| compound | symmetry | case | theory | remark | result | experimental value |
|---|---|---|---|---|---|---|
| C8H6Br2N2 | Pca21 | - | DFT-LDA | - | hole mass (harmonic mean over directions) 1.669 m_e | - |
| tetragonal LiO2Br | P4_2/ncm, tetragonal | - | MACE-MPA-0+D3(BJ) (machine-learned potential) | - | volume 13.8 Å³ per atom | - |
| hexagonal GdPd2Al3 | P6/mmm, hexagonal | - | mBEEF | - | volume 17.4 Å³ per atom | volume = 17.60 Å³/atom (diffraction) |
| orthorhombic BaIrIn2 | Cmcm, orthorhombic | external pressure of 2 GPa | DFT-LDA | - | density of states within about 0.2 eV of the Fermi level 0.418 states/eV per atom | - |
| triclinic C3S8 | P-1, triclinic | external pressure of 1 GPa | TASK | - | calculated smallest direct gap 2.001 eV | - |
| orthorhombic Zr5In3 | Cmmm, orthorhombic | - | HSE06 hybrid DFT | - | density of states within about 0.2 eV of the Fermi level 0.614 states/eV per atom | - |
| tetragonal UAsTe | P4/nmm, tetragonal | - | HISS | - | volume 25.5 Å³ per atom | volume = 25.36 Å³/atom (diffraction) |
| In5Ga3Te4Se4 | P3m1 | - | r²SCAN+D3(BJ) | - | volume 30.7 Å³ per atom | - |
| monoclinic Ti2Ta2Nb2C3 | C2/m, monoclinic | +1.5% (001) biaxial strain, out-of-plane dimension fixed | r2SCAN meta-GGA | - | density of states within about 0.2 eV of the Fermi level 0.487 states/eV per atom; energy relative to the unstrained cell 9.724 meV/atom; mean in-plane stress, positive in tension 7.442 GPa | - |
| cubic Pt7Ni | Fm-3m, cubic | -3% axial strain in the [111] direction | EAM (force field) | - | energy relative to the unstrained cell 10.82 meV/atom; uniaxial stress, positive in tension -7.859 GPa | - |
| triclinic C8H6N2O2Se4 | P-1, triclinic | +0.8% isotropic strain within the (100) plane | r²SCAN+D3(BJ) | - | lattice constant b 6.043 Å; lattice constant c 10.72 Å; density 2.735 g/cm³; mean distance to the nearest neighbour 1.320 Å; shortest distance from N to its first shell of neighbours 1.359 Å; longest distance from N to its first shell of neighbours 1.456 Å | - |
| trigonal Nb3TiC2N2 | P3m1, trigonal | - | DFT (PBEsol) | - | density of states within about 0.2 eV of the Fermi level 0.394 states/eV per atom | - |
| Mn3Co4Sn2 | P-3m1 | - | PET-OMat-S (machine-learned potential) | - | elastic constant C44 55.45 GPa; Poisson's ratio (Hill average) 0.304; longitudinal speed of sound in a polycrystal 5.119 km/s; transverse speed of sound in a polycrystal 2.714 km/s; elastic Debye temperature 379.3 K | - |
| RuBi4Br2 | I4/m | - | r²SCAN+D3(BJ) | - | formation energy -0.40 eV per atom | - |
| trigonal SrTa2O6 | P-31m, trigonal | +2.4% isotropic strain within the (10-10) plane | HSE06 hybrid DFT | doubtful | mean electron effective mass 1.46 electron masses | - |
| tetragonal NbW7 | P4/mmm, tetragonal | external pressure of 4 GPa | HISS+SOC | - | volume 15.8 Å³ per atom | - |